Calculated properties

At the rSCAN level, SnPbSSe (R3m) (remark: doubtful: the gap is so narrow that the bands may be inverted) shows a hole effective mass m_h* harmonically averaged over directions of 0.120 m₀.

According to LDA, ordered Ge₀.₅Si₀.₅O₂ (Cmmm) has a mean atomic volume of 8 Å3/atom.

At the vdW-DF-C09 level, La₂Ba₂CuO₆ (I4/mmm) (remark: doubtful) shows a density of electronic states g(E) within roughly 0.4 eV on either side of the Fermi level of 0.102 states/eV per atom.

According to r2SCAN, Co₂PdNi₂ (R3̄m) (at p = 10 GPa) has a density of electronic states g(E) within roughly 0.2 eV on either side of the Fermi level of 1.040 states/eV per atom, a spin polarisation in the vicinity of the Fermi level of -73.16 % and a largest single-site spin moment (m_max) of 1.964 Bohr magnetons.

At the PBEsol level, La₂Co₂O₃Se₂ (I4/mmm) (spins antiparallel between neighbouring (101) planes) shows a largest single-site spin moment (m_max) of 1.498 Bohr magnetons. In the lab, La2Co2O3Se2 (I4/mmm) shows an ordered moment of 3.53 μB (for Co, neutron powder diffraction).

According to PBEsol, SrCaV2O6 (P4/mmm) (remark: doubtful) has a largest single-site spin moment (m_max) of 0.323 Bohr magnetons.

At the rVV10+U level, Sr2PbMnO6 (P-3m1) (remark: not the ground state) shows a calculated band gap E_g of 1.1 eV.

At the PBEsol level, Cu₆Cl₅I (Cmmm) shows a ρ of 5.586 g cm⁻³, an avg. NN distance r_NN of 2.432 Å, a cell parameter a of 5.233 Å, a cell parameter along the b axis of 14.98 Å, a cell parameter along the c axis of 5.197 Å and a mean Cu-site bond distance (CN = 6) of 2.572 Å.

At the SCAN level, Mg₃Zn₅S₄Se₄ (Pm) shows a calculated band gap E_g of 2.4 eV.

According to PBE, Mg₃In₃Si₂ (Pm) ((001) in-plane biaxial strain of -2.4%) has a longest center-to-vertex distance in the In coordination polyhedron of 3.616 Å and a relative change in the (001) interplanar spacing of 2.349 %.

According to PBEsol, TiNbCo₄ (F4̄3m) ((110) in-plane biaxial strain of +3%) has a ρ of 8.415 g cm⁻³, an avg. NN distance r_NN of 2.445 Å, a shortest bond length from Co to its first coordination sphere of 2.268 Å, a longest center-to-vertex distance in the Co coordination polyhedron of 2.416 Å and a relative change in the (110) interplanar spacing of -2.096 %.

According to PET-MAD-S 1.6 (machine-learned potential), WMo₂N₃ (P6̄m2) (remark: without LO-TO splitting) has an ω_max(Γ) of 608 cm^-1.

At the MACE-MPA-0 (machine-learned potential) level, CuGaC₂O₆ (R3̄) shows an elastic tensor component C11 of 188.8 GPa, an elastic tensor component C12 of 82.09 GPa, an elastic tensor component C13 of 50.61 GPa, an elastic tensor component C33 of 111.3 GPa and an elastic tensor component C44 of -5.39 GPa.

According to PBE, ordered Zr₀.₅Ti₀.₅Si (P2₁/m) ((100) in-plane biaxial strain of +1%) has a density of electronic states g(E) within roughly 0.2 eV on either side of the Fermi level of 0.302 states/eV per atom, a strain energy E_s of 3.018 meV atom⁻¹ and an average in-plane normal stress (+ tensile, − compressive) of 2.876 GPa.

According to LDA, a 2D slab of GeBiSbTe₄ (uniaxial strain of +2% in the sheet plane, transverse to the shortest primitive vector, no Poisson relaxation) (remark: doubtful) has an E_vac − E_CBM of 5.4 eV.

According to PBE+D3(BJ), W₃ReS₄Se₄ (P3m1) (+2% biaxial strain parallel to (0001), zero out-of-plane strain) has a density of electronic states g(E) within roughly 0.4 eV on either side of the Fermi level of 0.256 states/eV per atom, a strain energy E_s of 9.029 meV atom⁻¹ and an average in-plane normal stress (+ tensile, − compressive) of 3.837 GPa.

According to PBE, HfTaNb₂N₄ (Pmm2) ((001) in-plane biaxial strain of -1%) has a density of electronic states g(E) within roughly 0.2 eV on either side of the Fermi level of 0.323 states/eV per atom.

According to PET-OMAD-S (machine-learned potential), HfTaSiGe (Pmmm) (remark: without LO-TO splitting) has an ω_max(Γ) of 346 cm^-1.

According to HSE06@PBE, MgCd₂ZnSe₄ (I4̄) ((001) in-plane biaxial strain of +1.2%) has a calculated band gap E_g of 1.9 eV.

According to PBEsol, BaTiS3 (P3m1) has a ρ of 4.074 g cm⁻³, an avg. NN distance r_NN of 2.562 Å, a cell parameter a of 4.309 Å, a cell parameter along the c axis of 7.131 Å and a mean Ti-site bond distance (CN = 7) of 2.582 Å.

According to vdW-DF-cx, Sr2GaSbO6 (P4/mcc) has a m_e* of 0.29 m₀.

According to PBEsol, ordered Hf₀.₂₅Zr₀.₇₅Se₂ (Amm2) (remark: doubtful: the gap is so narrow that the bands may be inverted) has a m_e* of 0.52 m₀.

At the SevenNet-0 (machine-learned potential) level, MgZn2S2Se (P3m1) shows a mean atomic volume of 22 Å3/atom.

According to MACE-MPA-0 (machine-learned potential), tetragonal zirconium oxysulfide (under uniaxial strain of +2% in the [110] direction) has a mean atomic volume of 14 Å3/atom. In the lab, unstrained ZrOS (P213) shows a volume of 15.40 Å³/atom (diffraction).